DFT results

## perovskite barium zirconium sulfide in Pnma, orthorhombic
vdW-DF3-opt2 results
formation enthalpy: -1.98 eV per atom

## alpha-iron tetraphosphide in P2_1/c, monoclinic
r2SCAN0 results
atomic volume: 14.3 A^3/atom
measured: FeP4 (C2221): volume = 14.13 Å³/atom (diffraction)

## 1T-NiTe2 in P-3m1
OFR2 results
spin magnetic moment μS on the nickel atom: 0.00 Bohr magnetons

## La3Ni in Pnma, orthorhombic
LAK results
atomic volume: 33.7 A^3/atom

## α-germanium telluride
MS2 results
lattice parameter a: 4.153 Å
c: 10.428 Å
measured: a = 4.156, c = 10.663 Å (rhombohedral)

## calcium stannate (CaSnO3) in Pnma, orthorhombic
r2SCAN results
calculated direct band gap: 3.37 eV

## CdS4Tm2 in Fd-3m, cubic
vdW-DF2 results
remark: 4f levels left out
calculated band-gap energy: 1.20 eV
measured: band gap = 2.4 eV (spinel)

## Ga2S5Sn2 in Pna2_1, orthorhombic
r2SCAN+D4 results
atomic volume: 23.9 A^3/atom
measured: volume = 23.33 Å³/atom (diffraction)

## cubic tantalum carbide
revPBE+D3 results
formation enthalpy: -0.68 eV per atom
measured: formation enthalpy = -35 kcal/mol (298 K)

## europium (Eu) in Im-3m, cubic
PBE0 results
spin magnetic moment μS on the europium atom: 7.27 Bohr magnetons
measured: Eu (bcc, Im-3m): ordered moment = 5.9 μB (for Eu, helicoidal structure)

## Heusler Co2SiTi
r2SCAN+rVV10 results
spin magnetic moment μS on the cobalt atom: 1.17 Bohr magnetons
spin magnetic moment μS on the titanium atom: 0.12 Bohr magnetons

## beta-lithium gallate, single point on the r2SCAN geometry
r2SCAN with independent particles and G0W0's gap, at 589 nm results
refractive index (RI): 1.69
linear birefringence: 0.0107
measured: refractive index = 1.7399 (at 1064 nm, middle principal value)